Calculated properties

At the HSE06+D3 level, gamma-GaSe [R3m] shows a lattice parameter a of 3.759 Å, a c-axis length of 24.42 Å, a density ρ of 4.957 g/cm3, an average nearest-neighbor distance ⟨d_NN⟩ of 2.452 Å, a smallest first-neighbour distance of selenium of 2.457 Å and a maximum first-shell Se–neighbour separation r_max of 2.457 Å. Experimentally, it has a = 3.75, c = 24 Å (3-layer polytype). Experimentally, GaSe (hexagonal) has a density of 5.03 g/cm³ (300 K). According to r²SCAN+D3(BJ), C₂H₆N₁₀O₂ [P1̄] (under an applied pressure of 4 GPa) has a lattice parameter a of 4.676 Å, a lattice parameter b of 5.581 Å, a c-axis length of 6.408 Å, a density ρ of 2.182 g/cm3, an average nearest-neighbor distance ⟨d_NN⟩ of 1.205 Å and a smallest first-neighbour distance of hydrogen of 1.040 Å. As measured, C2H6N10O2 (P-1) has a = 4.751, b = 5.91, c = 6.702 Å (single crystal, 298 K, single-crystal X-ray diffraction, on the paper's own axes). According to hybrid DFT (HSE06), Ni₃CoLa₄O₁₀ [P1̄] has a lattice parameter a of 5.544 Å, a lattice parameter b of 5.545 Å, a c-axis length of 7.514 Å, a density ρ of 6.868 g/cm3 and an average nearest-neighbor distance ⟨d_NN⟩ of 1.993 Å. At the DFT (PBEsol) level, CoFeB₂ [Amm2] (ε_biax = +1% in the (100) plane) shows a lattice parameter a of 2.967 Å, a lattice parameter b of 2.859 Å, a c-axis length of 7.328 Å, a density ρ of 7.286 g/cm3, an average nearest-neighbor distance ⟨d_NN⟩ of 1.964 Å and a smallest first-neighbour distance of cobalt of 2.102 Å. According to DFT (r2SCAN), W2C [P-31m] has a lattice parameter a of 5.235 Å, a c-axis length of 4.748 Å, a density ρ of 16.78 g/cm3, an average nearest-neighbor distance ⟨d_NN⟩ of 2.103 Å, a smallest first-neighbour distance of carbon of 2.099 Å and a maximum first-shell C–neighbour separation r_max of 2.119 Å. As measured, W2C (P-31m) has a = 5.184, c = 4.721 Å (ε-Fe2N type, powder, quenched from 2370-2670 K, neutron diffraction). As measured, W2C (phase not stated) has a density of 17.15 g/cm³ (given as specific gravity). At the DFT (r2SCAN) level, ordered Mg₀.₅Zn₀.₅Pt₃ [Fm3̄m] (ε_biax = -1.6% in the (111) plane) shows a lattice parameter a of 7.774 Å, a density ρ of 17.82 g/cm3, an average nearest-neighbor distance ⟨d_NN⟩ of 2.722 Å, a smallest first-neighbour distance of magnesium of 2.722 Å, a maximum first-shell Mg–neighbour separation r_max of 2.776 Å and a (111) out-of-plane strain of 1.310 %. At the DFT (r2SCAN) level, GaCo₃Mg₂ [R3̄m] shows a lattice parameter a of 4.896 Å, a c-axis length of 12.07 Å, a density ρ of 5.867 g/cm3 and an average nearest-neighbor distance ⟨d_NN⟩ of 2.583 Å. At the hybrid DFT (HSE06) level, NiBaO₂ [Cmcm] (ε_biax = +1.6% in the (100) plane) shows a lattice parameter a of 5.710 Å, a lattice parameter b of 9.286 Å, a c-axis length of 4.864 Å, a density ρ of 5.873 g/cm3, an average nearest-neighbor distance ⟨d_NN⟩ of 2.079 Å and a smallest first-neighbour distance of nickel of 1.881 Å. In the lab, NiBaO2 (Cmcm) shows a = 5.73, b = 9.2, c = 4.73 Å (diffraction, on the paper's own axes). According to DFT (PBEsol), Pt₄Fe₂MoCu [P4/mmm] (ε_biax = -0.75% in the (001) plane) has a lattice parameter a of 2.696 Å, a c-axis length of 15.02 Å, a density ρ of 15.99 g/cm3, an average nearest-neighbor distance ⟨d_NN⟩ of 2.644 Å, a smallest first-neighbour distance of molybdenum of 2.696 Å and a maximum first-shell Mo–neighbour separation r_max of 2.759 Å. According to DFT (r2SCAN), HfZrTi6Mn4 [I4/mmm] (at 15 GPa) has a lattice parameter a of 4.156 Å, a c-axis length of 19.48 Å, a density ρ of 7.668 g/cm3, an average nearest-neighbor distance ⟨d_NN⟩ of 2.553 Å, a smallest first-neighbour distance of manganese of 2.456 Å and a maximum first-shell Mn–neighbour separation r_max of 2.552 Å. At the DFT (r2SCAN) level, SnAg₆SO₈ [I4₁/amd] (ε_biax = -1% in the (110) plane) shows a lattice parameter a of 7.090 Å, a c-axis length of 18.39 Å, a density ρ of 6.653 g/cm3, an average nearest-neighbor distance ⟨d_NN⟩ of 1.913 Å, a smallest first-neighbour distance of sulfur of 1.483 Å and a maximum first-shell S–neighbour separation r_max of 1.483 Å. At the DFT (PBEsol) level, ZrTi₅CrN₇ [R3m] shows a lattice parameter a of 3.012 Å, a c-axis length of 50.86 Å, a density ρ of 5.993 g/cm3 and an average nearest-neighbor distance ⟨d_NN⟩ of 2.105 Å. According to DFT (r2SCAN), Ag₅Cu [Cmmm] (ε_biax = +3% in the (001) plane) has a lattice parameter a of 4.148 Å, a lattice parameter b of 12.41 Å, a c-axis length of 3.854 Å, a density ρ of 10.09 g/cm3, an average nearest-neighbor distance ⟨d_NN⟩ of 2.792 Å and a smallest first-neighbour distance of copper of 2.771 Å. According to DFT (PBEsol), Cu₃Ni₂Co₂ [Imm2] (under an applied pressure of 4 GPa) has a lattice parameter a of 2.442 Å, a lattice parameter b of 3.535 Å, a c-axis length of 17.15 Å, a density ρ of 9.553 g/cm3, an average nearest-neighbor distance ⟨d_NN⟩ of 2.435 Å and a smallest first-neighbour distance of nickel of 2.426 Å. At the DFT (r2SCAN) level, Mo₃NbCN₃ [P3m1] (ε_biax = +1.6% in the (0001) plane) shows a lattice parameter a of 2.941 Å, a c-axis length of 11.35 Å, a density ρ of 8.495 g/cm3, an average nearest-neighbor distance ⟨d_NN⟩ of 2.179 Å, a smallest first-neighbour distance of niobium of 2.248 Å and a maximum first-shell Nb–neighbour separation r_max of 2.257 Å. According to DFT (PBEsol), CuNiCo₅ [I4mm] has a lattice parameter a of 2.448 Å, a c-axis length of 24.61 Å, a density ρ of 9.390 g/cm3 and an average nearest-neighbor distance ⟨d_NN⟩ of 2.433 Å. According to DFT (r2SCAN), Nb₄Ta₂Mo [C2/m] (under an applied pressure of 9 GPa) has a lattice parameter a of 10.20 Å, a lattice parameter b of 3.225 Å, a c-axis length of 7.281 Å, a density ρ of 11.64 g/cm3, an average nearest-neighbor distance ⟨d_NN⟩ of 2.742 Å and a smallest first-neighbour distance of tantalum of 2.729 Å. According to DFT (r2SCAN), GaInPSb [R3m] (+1.5% axial strain in the [112̄0] direction) has a lattice parameter a of 4.242 Å, a c-axis length of 42.12 Å, a density ρ of 5.070 g/cm3, an average nearest-neighbor distance ⟨d_NN⟩ of 2.557 Å, a smallest first-neighbour distance of antimony of 2.654 Å and a maximum first-shell Sb–neighbour separation r_max of 2.790 Å. According to DFT (r2SCAN), AgRu₅MoW [Amm2] (ε_biax = +0.8% in the (001) plane) has a lattice parameter a of 4.418 Å, a lattice parameter b of 5.580 Å, a c-axis length of 9.419 Å, a density ρ of 12.77 g/cm3, an average nearest-neighbor distance ⟨d_NN⟩ of 2.681 Å and a smallest first-neighbour distance of ruthenium of 2.637 Å. According to rVV10, C3H9In [P42/n] (at 3 GPa) has a lattice parameter a of 12.22 Å, a c-axis length of 5.850 Å, a density ρ of 2.430 g/cm3, an average nearest-neighbor distance ⟨d_NN⟩ of 1.177 Å, a smallest first-neighbour distance of hydrogen of 1.090 Å and a maximum first-shell H–neighbour separation r_max of 1.097 Å. In experiments on C3H9In (P42/n) at ambient pressure, a = 13.045, c = 6.278 Å (100 K, diffraction). According to hybrid DFT (HSE06), Ag₂GeS₃ [Cmc2₁] has a lattice parameter a of 11.95 Å, a lattice parameter b of 7.056 Å, a c-axis length of 6.440 Å, a density ρ of 4.705 g/cm3, an average nearest-neighbor distance ⟨d_NN⟩ of 2.311 Å and a smallest first-neighbour distance of germanium of 2.170 Å. Experiment gives it a = 11.79, b = 7.075, c = 6.342 Å (powder XRD refinement, on the paper's own axes) and a density of 4.828 g/cm³ (orthorhombic, calculated from lattice parameters, X-ray). At the DFT (r2SCAN) level, SnCd₂GeAs₄ [Fmm2] shows a lattice parameter a of 8.357 Å, a lattice parameter b of 8.359 Å, a c-axis length of 12.30 Å, a density ρ of 5.534 g/cm3 and an average nearest-neighbor distance ⟨d_NN⟩ of 2.532 Å. At the DFT (r2SCAN) level, Sn₂BiScBa₂O₉ [Cmmm] shows a lattice parameter a of 5.822 Å, a lattice parameter b of 17.37 Å, a c-axis length of 4.117 Å, a density ρ of 7.257 g/cm3 and an average nearest-neighbor distance ⟨d_NN⟩ of 2.191 Å. At the DFT (r2SCAN) level, wolframite-type nickel(II) tungstate shows a lattice parameter a of 4.586 Å, a lattice parameter b of 5.663 Å, a c-axis length of 4.920 Å, a density ρ of 7.967 g/cm3, an average nearest-neighbor distance ⟨d_NN⟩ of 1.883 Å and an angle β between the conventional lattice vectors a and c of 90.06 deg. In experiments on it, a = 4.599, b = 5.664, c = 4.91 Å (powder X-ray diffraction, on the paper's own axes).